First-principles data

Experiment gives unstrained Ga2O3 (C2/m) a volume of 10.44 Å³/atom (273 K, diffraction). With GFN1-xTB (tight binding), we obtain for alpha-Ga2O3 (R-3c) (-1% biaxial strain in the (11-20) plane) a volume of 10.3 Å³ per atom. Measurements on unstrained CuInO2 (R-3m) find a volume of 13.60 Å³/atom (diffraction). Calculations on 3R-copper indium oxide (ε_biax = +1.6% in the (11-20) plane) with GGA-PBEsol yield a volume of 13.9 Å³ per atom.